Calculated properties

Experiment gives Y2O3 (Ia-3) a volume of 14.90 Å³/atom (295 K, diffraction). We ran PBEsol on monoclinic Y2O3 (space group C2/m) and found that its volume is 13.5 Å^3/atom.

We ran r2SCAN on cubic cesium potassium gold chloride CsK$_{3}$AuCl$_{3}$ (space group Pm$\bar{3}$m) (biaxially strained by +1.5% in the (111) plane) and found that its volume is 36.8 Å^3/atom.

We ran PBEsol on monoclinic Sr$_{4}$As$_{2}$ClBr (space group P2/m) (biaxially strained by +1% in the (100) plane) and found that its volume is 31.4 Å^3/atom.

As measured, K3OI (Pm-3m) has a volume of 29.49 Å³/atom (diffraction). We ran HISS+SOC on cubic K$_{3}$OI (space group Pm$\bar{3}$m) and found that its volume is 29.6 Å^3/atom.

When rhombohedral Ba-La-Ir compound BaLa$_{2}$Ir (space group R3m) is calculated with MS-B86bl, the volume is 41.0 Å^3/atom.

We ran r2SCAN on triclinic Na$_{2}$AsPS$_{4}$ (space group P1) and found that its volume is 23.4 Å^3/atom.

When trigonal HfWSi$_{2}$C$_{4}$ (space group P3m1) is calculated with AM05, the volume is 12.1 Å^3/atom.

When GeO2 (P42/mnm) is measured, the volume is 9.20 Å³/atom (diffraction). We ran PBEsol on tetragonal germanium oxide (space group I$\bar{4}$) and found that its volume is 17.1 Å^3/atom.